Computed values

[r²SCAN] tetragonal Nb5AlP2 (I4/mcm): plasma energy (a) = 3.9 eV, plasma energy (c) = 4.3 eV
[HSE06 + SOC] cubic SnSiF6 (Fm-3m), hole-type charge carriers: highest power factor over relaxation time (300 K) = 30 ×10¹⁰ W/(m K² s), highest power factor over relaxation time (600 K) = 43 ×10¹⁰ W/(m K² s), highest power factor over relaxation time (900 K) = 49 ×10¹⁰ W/(m K² s)
[r2SCAN + SOC] cubic Li2ZnSn (Fm-3m) (remark: The undoped crystal's own electrons and holes change the coefficient by 10 μV/K or more up to 10²¹ per cm³ at 300 K, up to 10²¹ at 600 K and up to 10²¹ at 900 K, and the second set's often at heavier doping and lower temperature too. Those values hang on the overlap, and on giving electrons and holes the same relaxation time. r2SCAN can close a real gap. HSE06 gives these bands no gap): undoped carriers of each sign (300 K) = 5.6e+21 per cm³, undoped carriers of each sign (600 K) = 5.7e+21 per cm³, undoped carriers of each sign (900 K) = 5.7e+21 per cm³
[r²SCAN] rhombohedral WTeO6 (R-3): mean phonon frequency (W) = 202 cm-1, mean phonon frequency (Te) = 263 cm-1, mean phonon frequency (O) = 468 cm-1
[r2SCAN+rVV10] tetragonal Sr3CaS4 (P4/mmm): rms displacement along one axis at 0 K (Sr) = 0.041 Å, rms displacement along one axis at 0 K (Ca) = 0.054 Å, rms displacement along one axis at 0 K (S) = 0.053 Å
[r²SCAN] PbFCl-type calcium hydride chloride, temperature: 600 K: frequency below which heat is carried (50%) = 117 cm-1, frequency below which heat is carried (90%) = 193 cm-1
[r²SCAN] α-silver antimony sulfide (C2/c): volume = 24.3 Å³/atom; vs experiment: volume = 23.17 Å³/atom (diffraction)
[r2SCAN+rVV10] orthorhombic chromium antimony trisulfide (Pnma): calculated band gap = 1.07 eV; vs experiment: band gap = 0.9 eV (resistivity against temperature)